First-principles data

- niobium phosphide (NbP) in P-6m2, no. 187: optB88-vdW DOS within ~0.2 eV of E_F 0.316 states/eV per atom, mean magnitude of the group velocity on the Fermi surface 2.992 10⁵ m/s
- LaPt5 in P6/mmm, on the lattice of LaZn5: DFT-LDA DOS within ~0.2 eV of E_F 0.704 states/eV per atom
- kotulskite (palladium monotelluride): DFT (r2SCAN) DOS within ~0.2 eV of E_F 0.471 states/eV per atom, mean magnitude of the group velocity on the Fermi surface 5.934 10⁵ m/s
- AuInSn in P4/nmm: rSCAN DOS within ~0.2 eV of E_F 0.367 states/eV per atom
- palladium ditelluride (PdTe₂) in P-3m1, no. 164, -1.5% axial strain in the [11-20] direction: DFT-LDA DOS within ~0.2 eV of E_F 0.481 states/eV per atom, mean magnitude of the group velocity on the Fermi surface 6.694 10⁵ m/s
- rutile iridium oxide, at 3 gigapascals: DFT (r2SCAN) DOS within ~0.2 eV of E_F 0.465 states/eV per atom
- CuNiAl₃ in P3m1, no. 156: LDA (VWN) DOS within ~0.2 eV of E_F 0.197 states/eV per atom
- rock-salt scandium antimonide, +0.5% (110) biaxial strain: DFT (PBEsol) DOS within ~0.2 eV of E_F 0.184 states/eV per atom, mean magnitude of the group velocity on the Fermi surface 6.866 10⁵ m/s, orientationally averaged unscreened plasma frequency 2.994 eV, ρ × λ (directional average) 38.36 10⁻¹⁶ Ω m², strain energy E_s 0.485 meV per atom, average in-plane stress (tensile positive) 0.639 GPa
- TiTaRuAl in P4mm, no. 99: DFT (PBEsol) DOS within ~0.2 eV of E_F 1.093 states/eV per atom, mean magnitude of the group velocity on the Fermi surface 2.520 10⁵ m/s, G_Hill 65.44 GPa, modulus of elasticity (Hill average) 172.7 GPa, elastic constant C11 315.4 GPa, elastic constant C12 92.76 GPa
- epsilon-titanium hydride, at 5 gigapascals: DFT (PBEsol) DOS within ~0.2 eV of E_F 0.335 states/eV per atom, mean magnitude of the group velocity on the Fermi surface 2.745 10⁵ m/s, orientationally averaged unscreened plasma frequency 3.306 eV, Drude ħω_p (ab-plane component) 3.222 eV, bare c-axis plasma frequency ω_p,c 3.467 eV, ρ × λ (directional average) 15.05 10⁻¹⁶ Ω m²
- Al₃P₂Sb in P3m1, no. 156, using the Al₃P₂As cell parameters: WC DOS within ~0.2 eV of E_F 0.070 states/eV per atom
- MoCu in P4/mmm, no. 123, using the AuCu cell parameters: DFT (PBEsol) DOS within ~0.2 eV of E_F 0.662 states/eV per atom, mean magnitude of the group velocity on the Fermi surface 5.416 10⁵ m/s, orientationally averaged unscreened plasma frequency 6.362 eV, Drude ħω_p (ab-plane component) 7.035 eV, bare c-axis plasma frequency ω_p,c 4.740 eV, ρ × λ (directional average) 7.352 10⁻¹⁶ Ω m²
- B2 rhodium aluminide, -1.5% axial strain in the [111] direction: DFT (r2SCAN) DOS within ~0.2 eV of E_F 0.233 states/eV per atom, mean magnitude of the group velocity on the Fermi surface 5.712 10⁵ m/s, orientationally averaged unscreened plasma frequency 4.976 eV, Drude ħω_p (ab-plane component) 4.977 eV, bare c-axis plasma frequency ω_p,c 4.976 eV, ρ × λ (directional average) 17.39 10⁻¹⁶ Ω m²
- HfVNbN₃ in I4mm, no. 107, using the HfTiNbN₃ cell parameters: DFT (r2SCAN) DOS within ~0.2 eV of E_F 0.539 states/eV per atom
- Ta₃Ni in Pm-3m, no. 221: SCAN DOS within ~0.2 eV of E_F 1.124 states/eV per atom, mean magnitude of the group velocity on the Fermi surface 3.742 10⁵ m/s
- Hf₂TiNbN₄ in I-4m2, no. 119: r²SCAN+rVV10+SOC DOS within ~0.2 eV of E_F 0.412 states/eV per atom
- rock-salt zirconium nitride in Fm-3m, no. 225, -2.25% biaxial strain in (001), no Poisson relaxation: DFT (r2SCAN) DOS within ~0.2 eV of E_F 0.307 states/eV per atom, mean magnitude of the group velocity on the Fermi surface 10.76 10⁵ m/s, orientationally averaged unscreened plasma frequency 9.253 eV, Drude ħω_p (ab-plane component) 9.332 eV, bare c-axis plasma frequency ω_p,c 9.093 eV, ρ × λ (directional average) 6.444 10⁻¹⁶ Ω m² [measured: ZrN (Fm-3m): plasma energy = 7.35 eV (film, 295 K, Drude-Lorentz fit to published optical spectra), plasma energy = 7.66 eV (film, 295 K, Drude-Lorentz fit to published optical spectra)]
- titanium dicarbide (TiC₂) in P6/mmm, no. 191: DFT-LDA DOS within ~0.2 eV of E_F 0.347 states/eV per atom, mean magnitude of the group velocity on the Fermi surface 4.904 10⁵ m/s
- WMoN in R3m, no. 160: WC DOS within ~0.2 eV of E_F 0.545 states/eV per atom, mean magnitude of the group velocity on the Fermi surface 4.063 10⁵ m/s
- alpha-NiS in P63/mmc: DFT (PBE) DOS within ~0.2 eV of E_F 0.668 states/eV per atom, mean magnitude of the group velocity on the Fermi surface 3.554 10⁵ m/s, orientationally averaged unscreened plasma frequency 4.448 eV, Drude ħω_p (ab-plane component) 3.823 eV, bare c-axis plasma frequency ω_p,c 5.489 eV, ρ × λ (directional average) 11.30 10⁻¹⁶ Ω m²
- L21 YAu₂In: DFT-LDA DOS within ~0.2 eV of E_F 0.399 states/eV per atom, mean magnitude of the group velocity on the Fermi surface 8.444 10⁵ m/s
- MoRuSi in F-43m, no. 216: DFT (r2SCAN) DOS within ~0.2 eV of E_F 0.152 states/eV per atom, mean magnitude of the group velocity on the Fermi surface 3.384 10⁵ m/s
- SiTi3N2 in Amm2: DFT (PBEsol) DOS within ~0.2 eV of E_F 0.642 states/eV per atom, orientationally averaged unscreened plasma frequency 2.972 eV, ρ × λ (directional average) 14.64 10⁻¹⁶ Ω m²
- Mo2AsP in P-6m2, on the lattice of Ta2AsP: DFT (r2SCAN) DOS within ~0.2 eV of E_F 0.465 states/eV per atom, mean magnitude of the group velocity on the Fermi surface 5.354 10⁵ m/s, orientationally averaged unscreened plasma frequency 4.891 eV, Drude ħω_p (ab-plane component) 4.495 eV, bare c-axis plasma frequency ω_p,c 5.599 eV, ρ × λ (directional average) 12.28 10⁻¹⁶ Ω m²
- AuSn₂ in Fm-3m, no. 225: DFT (PBE) DOS within ~0.2 eV of E_F 0.565 states/eV per atom, mean magnitude of the group velocity on the Fermi surface 9.361 10⁵ m/s
- AuCd-type MoPt, +2.25% biaxial strain in (010), no Poisson relaxation: DFT (PBE) DOS within ~0.2 eV of E_F 0.779 states/eV per atom, mean magnitude of the group velocity on the Fermi surface 3.663 10⁵ m/s, strain energy E_s 31.52 meV per atom, average in-plane stress (tensile positive) 13.66 GPa
- CoAuAl2 in Fm-3m, on the lattice of CoCuAl2: DFT (r2SCAN) DOS within ~0.2 eV of E_F 0.545 states/eV per atom, mean magnitude of the group velocity on the Fermi surface 4.371 10⁵ m/s, spin polarization near E_F -62.78 %, largest atomic spin magnetic moment 0.941 μB
- Al₃N₂As in P3m1, no. 156, using the Al₃N₂P cell parameters: DFT (PBEsol) DOS within ~0.2 eV of E_F 0.180 states/eV per atom, orientationally averaged unscreened plasma frequency 4.200 eV, Drude ħω_p (ab-plane component) 4.584 eV, bare c-axis plasma frequency ω_p,c 3.299 eV, ρ × λ (directional average) 20.23 10⁻¹⁶ Ω m², basal-plane ρλ 17.41 10⁻¹⁶ Ω m²
- TiWRuC in P-6m2, no. 187, using the TiWAlC cell parameters: DFT (r2SCAN) DOS within ~0.2 eV of E_F 0.526 states/eV per atom
- rutile-type ruthenium dioxide, +1% axial strain in the [001] direction: WC DOS within ~0.2 eV of E_F 0.550 states/eV per atom, strain energy E_s 1.398 meV per atom, σ_uniaxial (tensile > 0) 4.324 GPa
- RuMg in P-6m2, no. 187: PBE+SOC (remark: doubtful) DOS within ~0.2 eV of E_F 1.026 states/eV per atom, mean magnitude of the group velocity on the Fermi surface 2.784 10⁵ m/s
- fcc copper: DFT (PBEsol) DOS within ~0.2 eV of E_F 0.298 states/eV per atom, mean magnitude of the group velocity on the Fermi surface 10.87 10⁵ m/s, orientationally averaged unscreened plasma frequency 9.089 eV, ρ × λ (directional average) 6.509 10⁻¹⁶ Ω m² [measured: plasma energy = 9.3 eV (optical constants)]